Calculated properties

According to rVV10, titanite (CaTiSiO$_{5}$) in No. 15 has an effective isotropic shear modulus μ of 68.8 GPa, an isotropic Young's modulus of 175 GPa, a ν$_{iso}$ of 0.271, a c$_{11}$ of 194 GPa, a c$_{12}$ of 75.5 GPa and a c$_{13}$ of 62.6 GPa.

According to optB86b-vdW, B1 BaS has an effective isotropic shear modulus μ of 25.8 GPa, an isotropic Young's modulus of 65.3 GPa, a ν$_{iso}$ of 0.264, a c$_{11}$ of 106 GPa, a c$_{12}$ of 16.4 GPa and a c$_{13}$ of 16.4 GPa.

At the revPBE level, intermetallic CoPt$_{3}$ in No. 221 shows an effective isotropic shear modulus μ of 86.8 GPa, an isotropic Young's modulus of 230 GPa, a ν$_{iso}$ of 0.325, a c$_{11}$ of 305 GPa, a c$_{12}$ of 175 GPa and a c$_{13}$ of 175 GPa. Experiment gives CoPt3 (Pm-3m) a C11 of 297 GPa (L12 ordered (Cu3Au type), single crystal, 300 K, inelastic neutron scattering).

According to r²SCAN+rVV10, potassium chloride (KCl) has an effective isotropic shear modulus μ of 11.0 GPa, an isotropic Young's modulus of 28.0 GPa, a ν$_{iso}$ of 0.278, a c$_{11}$ of 52.4 GPa, a c$_{12}$ of 5.4 GPa and a c$_{13}$ of 5.4 GPa. As measured, KCl (Fm-3m) has a shear modulus of 9.51 GPa (NaCl structure, polycrystal, 298 K, Voigt-Reuss-Hill average of single-crystal constants, from single-crystal elastic constants), a Young's modulus of 24 GPa (single crystal, 298 K, forged), a Poisson's ratio of 0.278 (NaCl structure, polycrystal, 298 K, Voigt-Reuss-Hill average of single-crystal constants, from single-crystal elastic constants), a C11 of 40.8 GPa (295 K) and a C12 of 6.9 GPa (sylvite, single crystal, 298 K).

According to r2SCAN meta-GGA, bismuth manganese telluride (Bi$_{2}$MnTe$_{4}$) in No. 166 has an effective isotropic shear modulus μ of 13.7 GPa, an isotropic Young's modulus of 34.2 GPa, a ν$_{iso}$ of 0.249, a c$_{11}$ of 63.4 GPa, a c$_{12}$ of 20.6 GPa and a c$_{13}$ of 11.2 GPa.

At the PBE+D3 level, Ni shows an effective isotropic shear modulus μ of 107 GPa, an isotropic Young's modulus of 276 GPa, a ν$_{iso}$ of 0.290, a c$_{11}$ of 307 GPa, a c$_{12}$ of 175 GPa and a c$_{13}$ of 175 GPa. In the lab, it shows a shear modulus of 76 GPa (electroformed), a Young's modulus of 210 GPa (fcc), a Poisson's ratio of 0.306 (isotropic, unmagnetised), a C11 of 250.8 GPa (fcc, single crystal, 300 K, adiabatic) and a C12 of 147.3 GPa (fcc).

According to vdW-DF3-opt2, lithium lutetium fluoride (LiLuF$_{4}$) in No. 88 has an effective isotropic shear modulus μ of 35.0 GPa, an isotropic Young's modulus of 92.8 GPa, a ν$_{iso}$ of 0.328, a c$_{11}$ of 134 GPa, a c$_{12}$ of 56.5 GPa and a c$_{13}$ of 65.6 GPa.

According to r²SCAN+D3, NdB6 in Pm-3m has an effective isotropic shear modulus μ of 122 GPa, an isotropic Young's modulus of 299 GPa, a ν$_{iso}$ of 0.230, a c$_{11}$ of 495 GPa, a c$_{12}$ of 29.7 GPa and a c$_{13}$ of 29.7 GPa. In the lab, it shows a C11 of 469 GPa (single crystal, 200 K, ultrasonic) and a C12 of 73 GPa (single crystal, 200 K, ultrasonic).